Computed values

Within r²SCAN+D3, Ba3V2O8 (R-3m) is found to have a volume of 15.7 Å³/atom. As measured, it has a volume of 15.70 Å³/atom (diffraction).

KNb$_3$O$_8$ (Cmcm) was studied in BLYP, where its volume equals 16.1 Å³/atom. Experimentally, it has a volume of 14.91 Å³/atom (diffraction).

Within r²SCAN+D3, tetragonal CsO$_2$ is found to have a volume of 23.6 Å³/atom. When it is measured, the volume is 24.55 Å³/atom (diffraction).

KAg2PS4 (I-42m) was studied in r²SCAN-L, where its volume equals 22.7 Å³/atom. As measured, it has a volume of 22.56 Å³/atom (diffraction).

Within r²SCAN+rVV10, LuAg$_2$ (I4/mmm) is found to have a volume of 19.7 Å³/atom.

Within r²SCAN0, Ni4B3 (Pnma) is found to have a volume of 8.0 Å³/atom. Experiment gives it a volume of 8.36 Å³/atom (diffraction).

Cs$_3$Nb$_2$AsSe$_{11}$ (Cc) was studied in r²SCAN+D3, where its volume equals 31.4 Å³/atom. Experimentally, it has a volume of 31.08 Å³/atom (diffraction).

B2 ScPt (Pm$\bar{3}$m) was studied in r²SCANh, where its volume equals 17.7 Å³/atom. Experiment gives ScPt (Pm-3m) a volume of 17.45 Å³/atom (diffraction).

Within MS2, Tl$_6$SI$_4$ (P4/mnc) is found to have a volume of 37.3 Å³/atom. In the lab, it shows a volume of 36.69 Å³/atom (293 K, diffraction).

Within BEEF-vdW, A15 Nb$_3$Pb is found to have a volume of 19.5 Å³/atom. In the lab, it shows a volume of 18.96 Å³/atom (diffraction).

perovskite HoCoO$_3$ was studied in r²SCAN+rVV10, where its volume equals 10.0 Å³/atom. As measured, it has a volume of 10.27 Å³/atom (diffraction).

Within PET-OMATPES (a learned potential that was trained on r²SCAN), at its own relaxed structure and not DFT's, strontianite (SrCO$_3$) is found to have a volume of 12.9 Å³/atom. Experimentally, SrCO3 (Pnma) has a volume of 12.84 Å³/atom (diffraction).

Ba3InS4Cl (I4/mcm) was studied in HSE06, where its volume equals 28.4 Å³/atom. When Ba3InS4Cl (I4/mcm) is measured, the volume is 27.93 Å³/atom (296 K, diffraction).

Within RPBE, Ba$_2$SmInSe$_5$ (Cmc2$_1$) is found to have a volume of 32.9 Å³/atom. As measured, it has a volume of 29.67 Å³/atom (153 K, diffraction).

Within HSE06+D3, PdPb2 (I4/mcm) is found to have a volume of 22.0 Å³/atom. In the lab, it shows a volume of 22.95 Å³/atom (diffraction).

Rb2CuVS4 (Fddd) was studied in vdW-DF2, where its volume equals 28.5 Å³/atom. When Rb2CuVS4 (Fddd) is measured, the volume is 26.55 Å³/atom (293 K, diffraction).

delta-MoN (P6$_3$mc) was studied in r²SCANh, where its volume equals 9.9 Å³/atom. In experiments on it, the volume is 10.01 Å³/atom (diffraction).

Within optB88-vdW, L12 LuPt$_3$ (Pm$\bar{3}$m) is found to have a volume of 17.0 Å³/atom. Experimentally, it has a volume of 16.33 Å³/atom (diffraction).

LaPO4 (P21/c) was studied in HSE06, where its volume equals 12.8 Å³/atom. Measurements on LaPO4 (P21/c) find a volume of 12.66 Å³/atom (diffraction).

SrBi$_2$Nb$_2$O$_9$ (Cmc2$_1$) was studied in BEEF-vdW, where its volume equals 14.6 Å³/atom. In the lab, it shows a volume of 13.53 Å³/atom (diffraction).

Within revPBE, Sr2CdGe2OS6 (P-421m) is found to have a volume of 25.8 Å³/atom.

Ba$_2$YInSe$_5$ (Cmc2$_1$) was studied in GGA-PBEsol, where its volume equals 28.9 Å³/atom. Experiment gives it a volume of 29.37 Å³/atom (153 K, diffraction).

orthorhombic Cu$_2$CdGeS$_4$ was studied in PBE0, where its volume equals 20.1 Å³/atom. In the lab, it shows a volume of 19.85 Å³/atom (diffraction).

Within MS2, bcc Ta is found to have a volume of 17.6 Å³/atom. Measurements on it find a volume of 18.01 Å³/atom (diffraction).

Within r²SCAN0, Cr$_2$N (P$\bar{3}$1m) is found to have a volume of 11.3 Å³/atom. As measured, Cr2N (P-31m) has a volume of 9.97 Å³/atom (diffraction).

inverse spinel CuFe2O4 (Imma) was studied in B3LYP, where its volume equals 10.8 Å³/atom.

Within vdW-DF-cx, RbY(TeO3)2 (Pnma) is found to have a volume of 17.3 Å³/atom. Measurements on it find a volume of 17.90 Å³/atom (298 K, diffraction).

cerium ruthenium antimonide (CeRu₄Sb₁₂) (Im-3, #204) was studied in HSE06+D3, where its volume equals 22.4 Å³/atom.

fayalite (Fe$_2$SiO$_4$) was studied in r²SCAN, where its volume equals 10.9 Å³/atom. As measured, it has a volume of 10.97 Å³/atom (293 K, diffraction).

Bi$_2$Ga$_4$O$_9$ (Pbam) was studied in optB88-vdW, where its volume equals 13.4 Å³/atom. As measured, Bi2Ga4O9 (Pbam) has a volume of 11.52 Å³/atom (293 K, diffraction).

beta-Ge3N4 (P63/m) was studied in r²SCAN+rVV10, where its volume equals 12.3 Å³/atom.

defect chalcopyrite ZnGa$_2$S$_4$ was studied in BEEF-vdW, where its volume equals 21.9 Å³/atom.